We ran r2SCAN on Sr3AlHO4 (I4/mcm) and found that its average atomic basin volume of strontium from Bader analysis is 16.4 Å³, its average atomic basin volume of aluminum from Bader analysis is 3.5 Å³, its average atomic basin volume of oxygen from Bader analysis is 15.9 Å³ and its average atomic basin volume of hydrogen from Bader analysis is 10.7 Å³.
When tetragonal SrMg$_2$Rh$_2$B (P4/mmm, no. 123) is calculated with r2SCAN, the Sr 4d partial density of states at the Fermi level per eV per Sr atom is 1.02, the Rh 4d partial density of states at the Fermi level per eV per Rh atom is 0.23 and the B 2p partial density of states at the Fermi level per eV per B atom is 0.23.
We ran r2SCAN on orthorhombic La$_2$NiScSe$_5$ (Cmc2$_1$, no. 36) and found that its formation energy per atom is -1.86 eV per atom.
We ran r2SCAN+U on monoclinic Na$_5$Co$_3$F$_{14}$ (P2$_1$/c, no. 14) and found that its density of states effective mass for electrons is 23 m_0, its effective density of states for electrons at T = 300 K is 2.8e+21 cm^-3, its splitting between the lowest CB and the next like-spin CB is 0.00 eV, its E$_{CBM}$(opposite spin) − E$_{CBM}$ is 0.13 eV, its hole effective mass m$_p$* is 27 m_0 and its m$_h$* (DOS) is 11 m_0.
When Ta2Pt3Se8 (Pbam) is calculated with r2SCAN shifted to the HSE06 gap, the static refractive index n(0) is 3.44, the high-frequency dielectric constant ε$_∞$ is 11.8, the real refractive index (589 nm) is 3.61, the double refraction at long wavelengths is 0.038, the Δn(589 nm) is 0.152 and the direct absorption edge (α = 1 μm⁻¹) is 1.38 eV.
When Rh4GeSi3 (Pm) is calculated with r2SCAN, the average atomic basin volume of rhodium from Bader analysis is 16.5 Å³, the average atomic basin volume of germanium from Bader analysis is 13.0 Å³ and the average atomic basin volume of silicon from Bader analysis is 11.0 Å³.
We ran r2SCAN on tetragonal Sc$_{12}$PdIn$_3$ (P4/mmm, no. 123) (remark: metallic, and in good metals electrons carry most of the heat) and found that its K/μ is 2.04, its longitudinal elastic wave velocity (v$_l$) is 4.96 km s⁻¹, its transverse sound velocity is 2.70 km s⁻¹, its mean sound speed is 3.01 km s⁻¹, its Debye temperature T$_D$ is 318 K and its minimum lattice thermal conductivity is 0.72 W m-1 K-1.
When Na3Ba2B6O12F (P63/m) is calculated with r2SCAN, the average volume per atom is 12.3 Å3/atom. Experimentally, it has a volume of 12.32 Å³/atom (296 K, diffraction).
When tetragonal GaVMoO$_6$ (P4$_2$nm, no. 102) is calculated with r2SCAN+U shifted to the HSE06 gap, the n$_o$(589 nm) is 2.87 and the refractive index n in the crystallographic c direction at λ = 589 nm is 2.92.
We ran r2SCAN on ruthenium-99 Mössbauer spectra of hexagonal Sr$_2$Ru$_{12}$P$_7$ (P$\bar{6}$, no. 174) and found that its site-averaged isomer shift δ$_{IS}$ (rel. to Ru metal) is -0.45 mm/s.
We ran r2SCAN on tetragonal SrSc$_4$Zn$_5$ (P4/mmm, no. 123) and found that its C11 is 97.9 GPa, its C12 is 52.0 GPa, its C13 is 47.8 GPa, its C33 is 110 GPa, its C44 is 52.8 GPa and its C66 is 65.5 GPa.
We ran r2SCAN on La3IrIn3Si2 (P-62m) and found that its interband contribution to ε$_2$ at 3 eV is 20 and its interband contribution to ε$_2$ at 5 eV is 7.6.
We ran r2SCAN on tetragonal TaNiRhPt (I$\bar{4}$m2, no. 119) and found that its interband contribution to ε$_2$ at 3 eV is 26 and its interband contribution to ε$_2$ at 5 eV is 9.6.
We ran r2SCAN on monoclinic samarium niobate and found that its C11 is 214 GPa, its C12 is 66.2 GPa, its C13 is 138 GPa, its C22 is 214 GPa, its C23 is 99.0 GPa and its C33 is 273 GPa.
We ran r2SCAN on triclinic Au$_{13}$Si$_2$ (P$\bar{1}$, no. 2) and found that its g(E$_F$) is 0.33 per eV per atom.
When NiIr3 (Cmmm) is calculated with r2SCAN, the interband contribution to ε$_2$ at 3 eV is 17 and the interband contribution to ε$_2$ at 5 eV is 6.6.